Simulation summary

We ran r²SCAN on CoRuAl2 (Fm-3m) and found that its volume per atom is 12.3 A^3/atom. When CuZr6Te2 (P-62m, No. 189) is calculated with r²SCAN, the volume per atom is 21.5 A^3/atom. In experiments on AgInTe2 (I-42d), the volume is 33.02 Å³/atom (diffraction). When silver indium telluride (AgInTe2) (Pmc21, No. 26) is calculated with GGA-PBE, the volume per atom is 35.0 A^3/atom. When RhCa2H6 (I4/mmm, No. 139) is calculated with r²SCAN, the volume per atom is 9.7 A^3/atom. Experimentally, BiPO4 (P21/m) has a volume of 13.44 Å³/atom (diffraction). When monazite-type BiPO4 (P21/c) is calculated with r²SCAN, the volume per atom is 12.4 A^3/atom. When NaBa2LuF8 (Cm) is calculated with r²SCAN, the volume per atom is 17.5 A^3/atom. Measurements on AuLuSi (P-6m2) find a volume of 18.79 Å³/atom (diffraction). When AuLuSi (P-6m2, No. 187) is calculated with r²SCAN, the volume per atom is 19.1 A^3/atom. In experiments on LiAlH4 (P21/c), the volume is 11.47 Å³/atom (diffraction). We ran r²SCAN on lithium aluminum hydride (LiAlH4) (I-4, No. 82) and found that its volume per atom is 15.4 A^3/atom. We ran r²SCAN on CaLi2As2 (I4/mmm, No. 139) and found that its volume per atom is 19.1 A^3/atom. When ZrN (Fm-3m) is measured, the volume is 11.99 Å³/atom (diffraction). When CsCl-type zirconium nitride is calculated with r²SCAN, the volume per atom is 11.3 A^3/atom. As measured, LuTaO4 (P2/c) has a volume of 11.92 Å³/atom (diffraction). When lutetium tantalate (LuTaO4) (I41/amd, No. 141) is calculated with r²SCAN, the volume per atom is 14.1 A^3/atom. We ran r2SCAN+rVV10 on CdBaSi (Imma, No. 74) and found that its volume per atom is 28.3 A^3/atom. We ran r²SCAN on Li2MgPdO3 (Pmmm) and found that its volume per atom is 10.2 A^3/atom. When CaGaBr (P4/nmm) is calculated with r2SCAN+rVV10, the volume per atom is 25.2 A^3/atom. We ran r2SCAN+rVV10 on Li3NaN (R3m, No. 160) and found that its volume per atom is 16.1 A^3/atom. When CaTi2N3 (Immm) is calculated with r²SCAN, the volume per atom is 11.8 A^3/atom. We ran r²SCAN on Ti2PbSrO6 (Imm2, No. 44) and found that its volume per atom is 12.2 A^3/atom. Experiment gives Li2ZnCl4 (Fd-3m) a volume of 19.77 Å³/atom (diffraction). When lithium tetrachlorozincate (Li2ZnCl4) (I-42m, No. 121) is calculated with r2SCAN+rVV10, the volume per atom is 22.3 A^3/atom. We ran r2SCAN+rVV10 on 2H-molybdenum diselenide (P63/mmc, No. 194) and found that its volume per atom is 20.9 A^3/atom. We ran r²SCAN on TcP (Pnma, No. 62) and found that its volume per atom is 13.5 A^3/atom. We ran r²SCAN on MoTh2C2 (C2/m, No. 12) and found that its volume per atom is 18.7 A^3/atom. When Ti6C (R-3m, No. 166) is calculated with r²SCAN, the volume per atom is 15.7 A^3/atom. When Y2GeSi2 (Immm) is calculated with r²SCAN, the volume per atom is 20.7 A^3/atom. We ran r2SCAN+rVV10 on ZnK2Te2 (Ibam, No. 72) and found that its volume per atom is 34.7 A^3/atom. When SnPtCa (Pnma, No. 62) is calculated with r2SCAN+rVV10, the volume per atom is 22.1 A^3/atom. In experiments on SbF3 (Ama2), the volume is 16.76 Å³/atom (diffraction). When SbF3 (Ama2) is calculated with HSE06+D3, the volume per atom is 16.2 A^3/atom. When BeNaN (P-6m2, No. 187) is calculated with r2SCAN+rVV10, the volume per atom is 9.9 A^3/atom. When ReNb (Pm-3m, No. 221) is calculated with r²SCAN, the volume per atom is 16.2 A^3/atom. When Fe8Zr3Mg (R3m, No. 160) is calculated with r²SCAN, the volume per atom is 14.6 A^3/atom. When Hg3Li (P63/mmc, No. 194) is calculated with r²SCAN, the volume per atom is 21.5 A^3/atom. When AuBi2LuO4 (P4/mmm, No. 123) is calculated with r²SCAN, the volume per atom is 16.4 A^3/atom. We ran r2SCAN+rVV10 on TeBr2Cl2 (C2/c, No. 15) and found that its volume per atom is 31.5 A^3/atom.